Within HSE06, Ti$_6$AlSn in P$\bar{3}$m1, trigonal is found to have a calculated band gap E$_g$ of 0.00 eV.
In6CN2 in P-1 was studied in r²SCAN, where its calculated band gap E$_g$ equals 0.00 eV.
Within HSE06, BaSrTa$_2$N$_2$O$_4$ in Cm, monoclinic (remark: doubtful) is found to have a calculated band gap E$_g$ of 1.38 eV. Experiment gives BaSrTa2N2O4 (alloy, Pm-3m) a band gap of 1.95 eV (diffuse reflectance).
MnNi$_4$Si$_6$ in I$\bar{4}$2m, tetragonal was studied in HSE06, where its calculated band gap E$_g$ equals 0.00 eV.
Within GLLB-SC, B8P6SbAs in Amm2 is found to have a calculated band gap E$_g$ of 1.53 eV.
Within HISS, the (110) facet of FrPbSb in C2/m, monoclinic (8.6 Å thick film) is found to have a calculated band gap E$_g$ of 0.82 eV.
Within HISS, the (110) surface of Co3Al2Si in P4/mmm (3.9 Å film) is found to have a calculated band gap E$_g$ of 0.00 eV.
Within r²SCAN, the (100) facet of BaIrPdIn$_2$ in P4/nmm, tetragonal (4.7 Å thick film) is found to have a calculated band gap E$_g$ of 0.00 eV.
SnGe2 in Imma was studied in OFR2, where its calculated band gap E$_g$ equals 0.00 eV.
A (001) film of Ca3InGa (about 8 Å thick ({110} on the underlying tetragonal axes)) was studied in PBEsol, where its calculated band gap E$_g$ equals 0.00 eV.
Within HISS, the (010) facet of bismuth orthotantalate in Cm, monoclinic (7.9 Å thick film) is found to have a calculated band gap E$_g$ of 4.88 eV. Experiment gives bulk BiTaO4 (phase not stated) a band gap of 2.6 eV.
LuWO$_4$ in C2/c, monoclinic was studied in PBEsol, where its calculated band gap E$_g$ equals 0.00 eV.
Within N12-SX, a 2D sheet of Hf$_4$Se$_5$Te$_3$ in Pm, monoclinic (2-layer) is found to have a calculated band gap E$_g$ of 0.44 eV.
Rb$_2$Ga$_2$Se$_3$S in P1, triclinic was studied in HSE06, where its calculated band gap E$_g$ equals 3.51 eV.
Within r2SCAN+SOC, the (100) facet of Sc$_2$Pd$_2$Ag in P4/mbm, tetragonal (11.0 Å thick film) is found to have a calculated band gap E$_g$ of 0.00 eV.
In$_7$Ag in P$\bar{6}$m2, hexagonal was studied in PBEsol, where its calculated band gap E$_g$ equals 0.00 eV.
The (100) surface of YGe in Pnma (3.9 Å film) was studied in PBEsol, where its calculated band gap E$_g$ equals 0.00 eV. Experimentally, bulk YGe (Cmcm) has a band gap of 0 eV (metallic, no gap).
A thin (110)-oriented layer of MgSc$_3$In$_2$ (thickness of about 8 Å, with substitution of the outermost In by Ga) was studied in HSE06, where its calculated band gap E$_g$ equals 0.00 eV.
The (001) facet of ScIrGa in Pnma, orthorhombic (15.0 Å thick film) was studied in PBEsol, where its calculated band gap E$_g$ equals 0.00 eV.
Within HSE06, the (001) facet of Mn$_3$CoSi in P2$_1$3, cubic (6.0 Å thick film) is found to have a calculated band gap E$_g$ of 0.00 eV.
The (100) facet of Fe$_4$Co$_3$Pd in I4/mmm, tetragonal (9.6 Å thick film) was studied in HSE06, where its calculated band gap E$_g$ equals 0.00 eV.
The (100) facet of SrAgAl$_2$Si in Imm2, orthorhombic (8.4 Å thick film) was studied in HISS+SOC, where its calculated band gap E$_g$ equals 0.00 eV.
A 2D sheet of 3R-indium(II) selenide (3-layer) was studied in GW (G0W0 from r2SCAN), where its calculated band gap E$_g$ equals 1.91 eV. Measurements on InSe (gamma, layered, R3m) find an optical gap of 1.9 eV (few layers, 2 layers, photoluminescence).
Ba$_2$ScO$_4$ in I4/mmm, tetragonal was studied in PBEsol, where its calculated band gap E$_g$ equals 0.00 eV.
Within r²SCAN, In3GaP4 in I-42m is found to have a calculated band gap E$_g$ of 1.25 eV. Experimentally, In0.75Ga0.25P (P63mc) has a band gap of 1.6 eV (nanostructure, 10 K, photoluminescence assigned to band-to-band emission).
Within HSE06, a thin (10$\bar{1}$0)-oriented layer of Nb$_2$RuAl$_3$ (roughly 13 angstroms thick, using the ordered phase's crystallographic axes, outermost aluminum atoms replaced by germanium) is found to have a calculated band gap E$_g$ of 0.00 eV.
The (110) surface of NbIrCuAl in F-43m (4.3 Å film) was studied in PBEsol, where its calculated band gap E$_g$ equals 0.00 eV.
Within HSE06, the (11$\bar{2}$0) facet of HfZr$_2$ in P6/mmm, hexagonal (9.9 Å thick film) is found to have a calculated band gap E$_g$ of 0.00 eV. In experiments on bulk HfZr2 (phase not stated), the band gap is 0 eV (a metal, no gap).
A (001) film of ScSe2 (about 10 Å thick, with Te for the outermost Se) was studied in HSEsol, where its calculated band gap E$_g$ equals 1.05 eV.
Within HSE06, the (100) facet of RhCuSe$_4$ in P2/m, monoclinic (14.4 Å thick film) is found to have a calculated band gap E$_g$ of 0.00 eV.
Al$_4$CN$_2$S in I$\bar{4}$2m, tetragonal was studied in PBEsol+D3(BJ), where its calculated band gap E$_g$ equals 0.79 eV.
Within HISS, the (10$\bar{1}$0) facet of HfAu$_2$Al in P6$_3$/mmc, hexagonal (3.8 Å thick film) is found to have a calculated band gap E$_g$ of 0.00 eV.